[rVV10] HfZrTi₂S₈ (space group P3m1, No. 156): lowest optical phonon at the zone centre (negative if imaginary) = -53.81 cm⁻¹
[r2SCAN meta-GGA] ordered Si₀.₅Ge₀.₁₂₅Sn₀.₃₇₅ (space group Pmm2, No. 25), +0.8% biaxial strain in the (010) plane: lowest optical phonon at the zone centre (negative if imaginary) = 69.50 cm⁻¹
[r²SCAN+rVV10] SnSe (space group R-3m, No. 166): volume = 28.7 Å³ per atom [experiment: SnSe (Fm-3m): volume = 27.27 Å³/atom (diffraction)]
[HISS+SOC] Sr₂ThCu₂S₅ (space group C2/m, No. 12): calculated band gap = 2.20 eV
[HSE06 hybrid DFT] Sn₃HfO₈ (space group C2/m, No. 12), on the lattice of Sn3GeO8: calculated smallest direct gap = 4.684 eV
[HSE06 hybrid DFT] Hf₆Ga₂C (space group P4/mmm, No. 123): formation energy = -0.40 eV per atom
[DFT-LDA] Zr₂AuC (space group P6₃/mmc, No. 194): density of states within about 0.2 eV of the Fermi level = 0.813 states/eV per atom
[DD-RSH-CAM+SOC] Ca₂Zn₃CdSe₄Te₂ (space group P1, No. 1): calculated smallest direct gap = 2.275 eV
[DFT (PBEsol)] CsKSn2O3 (space group C2): volume = 23.3 Å³ per atom
[HSE06 hybrid DFT] TiIr (space group Cmmm, No. 65), -0.75% biaxial strain in the (001) plane: lowest optical phonon at the zone centre (negative if imaginary) = 108.8 cm⁻¹
[HSE06 hybrid DFT] Sn3Si2Ge (space group Imm2), -1% biaxial strain in the (001) plane: volume = 27.1 Å³ per atom
[HSE06 hybrid DFT] GaAl2Bi3 (space group Imm2), on the lattice of GaAl2Sb3: calculated band gap = 0.38 eV